DFT results

Crystal & Space group & System & Theory & Calculated band gap [eV] & measured \\
\hline
PbCl2-type SnCl2 & - & geometry: r2SCAN-rVV10 & evGW0 & 4.97 & band gap = 3.9 eV \\
FeGa3 & P4_2/mnm & structure from r2SCAN relaxation & r²SCANh & 1.07 & - \\
LaCuOTe & P4/nmm & - & BEEF-vdW & 1.25 & band gap = 2.4 eV (indirect) \\
rock-salt SnTe & Fm-3m & - & MS2 & 0.00 & band gap = 0.3 eV (rock-salt, 0 K, direct) \\
NaClO3 & P213 & - & r²SCAN+rVV10 & 6.18 & - \\
CsNbB2O6 & Pmn21 & - & PBE0 & 5.85 & - \\
Ba2InSbSe5 & Cmc2_1 & - & HSE06+D3 & 1.50 & band gap = 1.92 eV (powder) \\
CdSiO3 & P2_1/c & - & HSE & 4.42 & band gap = 5.1 eV (powder, 10 K, synchrotron UV-VUV luminescence excitation edge) \\
wurtz-kesterite Li2ZnSnSe4 & - & - & r²SCAN+D3 & 2.10 & band gap = 2.0 eV (powder, diffuse reflectance) \\
BiCu3S3 & P2_12_12_1 & structure from r2SCAN relaxation & HISS & 2.06 & band gap = 1.2 eV (wittichenite) \\
defect chalcopyrite HgGa2Se4 & - & geometry: r2SCAN-rVV10 & CAM-B3LYP & 4.26 & band gap = 1.95 eV (single crystal, photoelectric measurements) \\
Bi3(TeO6)(BO3) & P63 & - & vdW-DF2 & 2.34 & - \\
lacunar spinel GaV4Se8 & F-43m & structure from r2SCAN relaxation & HSE & 0.40 & band gap = 0.17 eV (cubic lacunar spinel, single crystal, 300 K, infrared reflectivity) \\
zero-dimensional perovskite Cs4PbBr6 & R-3c & on the r2SCAN+rVV10 structure & LC-ωPBE & 9.40 & optical gap = 3.6 eV (powder, 295 K, diffuse reflectance) \\
melilite-type Sr2CdGe2OS6 & - & - & r²SCANh & 3.62 & band gap = 2.95 eV (optical) \\
cubic CdSe & F-43m & - & vdW-DF2 & 0.00 & band gap = 1.7 eV (sphalerite, 300 K, direct) \\
(NH4)6Sb4(SO4)3F12 & P3 & - & r²SCAN0 & 6.56 & - \\
BaMn2As2 & I4/mmm & structure from r2SCAN relaxation & r²SCANh & 1.14 & band gap = 0.86 eV (single crystal, infrared transmission) \\
rock-salt RbBr & Fm-3m & on the r2SCAN+rVV10 structure & PBE0 & 6.25 & band gap = 7.4 eV (rocksalt) \\
B3 BeSe & - & structure from r2SCAN relaxation & evGW0 & 4.39 & band gap = 4.0 eV \\
sphalerite (ZnS) & - & - & B3LYP & 3.35 & band gap = 3.8 eV (zincblende, direct) \\
GaSb & - & - & r²SCAN & 0.42 & band gap = 0.75 eV (zincblende, 300 K) \\
RbBa2P5O15 & Pc & on the r2SCAN structure & G₀W₀@r²SCAN, plus r²SCAN's shift by spin-orbit coupling & 8.80 & - \\
tetragonal CsPb2Br5 & I4/mcm & - & r²SCAN+D3 & 3.44 & optical gap = 3.54 eV (tetragonal layered, powder, solid-state electronic absorption) \\